Compound & Symmetry & Case & Functional & Remark & Result & measured \\
\hline
RbGa3 & I-4m2 & - & r²SCAN & - & average volume per atom 24.7 Å³/atom & - \\
BaF3I3Ra2 & No. 129 & - & r²SCAN & without LO-TO splitting & highest Γ-point phonon frequency 291 1/cm & - \\
O8PbSi3 & No. 71 & - & r²SCAN & - & electron band mass 0.35 m₀ & - \\
Ge2PbSSe2 & No. 9 & - & r2SCAN+rVV10 & - & average volume per atom 24.8 Å³/atom & - \\
Cs2CaGeBr6 & Fm-3m & - & r2SCAN+rVV10 & - & magnetization M 0.00 Bohr magnetons per atom & - \\
SiTi3 & No. 223 & - & LDA & - & formation energy per atom -0.51 eV/atom & - \\
HfInNTi & No. 164 & - & PBEsol & - & ratio of the largest to the smallest principal resistivity 2.37; electrical resistivity due to phonon scattering at 300 K along the least resistive direction 24.98 μΩ·cm; square-wire resistivity ρ (w = 8 nm, T = 300 K) 44.6 μΩ·cm & - \\
α-thorium dicarbide & No. 15 & - & r²SCAN & - & formation energy per atom -0.39 eV/atom & formation enthalpy = -122.2 kJ/mol (monoclinic, 298 K) \\
MgPt2Te6 & No. 164 & - & rev-vdW-DF2 & - & average volume per atom 25.9 Å³/atom & - \\
Rh2Si3Te3 & No. 148 & - & r2SCAN+rVV10 & - & magnetization M 0.00 Bohr magnetons per atom & - \\
Na3BO3 & P-62m & - & r²SCAN & - & magnetization M 0.00 Bohr magnetons per atom & - \\
Rb2C6H & No. 166 & wavelength: 1064, thickness: 10 & PBE & - & smallest principal value of ħω_p 1.02 eV; energy width ΔE of the transparent range above the lowest plasmon resonance 0.92 eV; optical reflectance for 1064 nm light 65 %; Q_LSP (−ε′/ε″) at 1064 nm 4.35; lightness in CIE L*a*b* colour space 59; CIELAB red–green component 32 & - \\
Pt2O3F2 & C2/m & - & r²SCAN & - & mass density 9.53 g cm⁻³; cohesive energy 3.93 eV/atom; density of states at the Fermi level 0.21 per eV per atom & - \\
Zr3Nb2BeSi3 & P63/mcm & - & r²SCAN & - & mass density 6.13 g cm⁻³; decomposition energy (negative if stable) 74 meV per atom; cohesive energy 6.03 eV/atom; density of states at the Fermi level 0.43 per eV per atom & - \\
Na3Pt4V & No. 217 & - & PBE & - & mass density 10.64 g cm⁻³; decomposition energy (negative if stable) 390 meV per atom; cohesive energy 3.80 eV/atom; density of states at the Fermi level 0.28 per eV per atom & - \\
TiNi3-type Pd3Th & No. 194 & - & r²SCAN & - & formation energy per atom -0.95 eV/atom & formation enthalpy = -344 kJ/mol, or -0.892 eV per atom (give or take 0.033, by high-temperature direct synthesis calorimetry) \\
N3TaTh & No. 221 & - & r²SCAN & - & mass density 11.42 g cm⁻³; decomposition energy (negative if stable) 227 meV per atom; cohesive energy 7.14 eV/atom & - \\
ErInTe2 & R-3m & - & PBEsol, Reuss's bound at 300 K & - & Reuss-averaged bulk modulus at 300 K (PBEsol) 32 GPa & - \\
AlBRe & No. 63 & - & r2SCAN+rVV10 & - & mass density 11.18 g cm⁻³; decomposition energy (negative if stable) 222 meV per atom; cohesive energy 6.20 eV/atom; density of states at the Fermi level 0.22 per eV per atom & - \\
LiBaF3 (barium lithium fluoride) & No. 221 & - & r²SCAN & - & mass density 5.29 g cm⁻³; decomposition energy (negative if stable) -18 meV per atom; cohesive energy 5.05 eV/atom & density = 5.2 g/cm³ \\
O3RbTe & No. 225 & - & HSE06 & - & magnetization M 0.00 Bohr magnetons per atom & - \\
Cl7Ge2I & No. 146 & - & rev-vdW-DF2 & - & formation energy per atom -0.93 eV/atom & - \\
In12NTi2 & No. 164 & - & r2SCAN+rVV10 & - & magnetization M 0.00 Bohr magnetons per atom & - \\
Ac2BaCdO5 & No. 140 & - & r²SCAN & - & magnetization M 0.00 Bohr magnetons per atom & - \\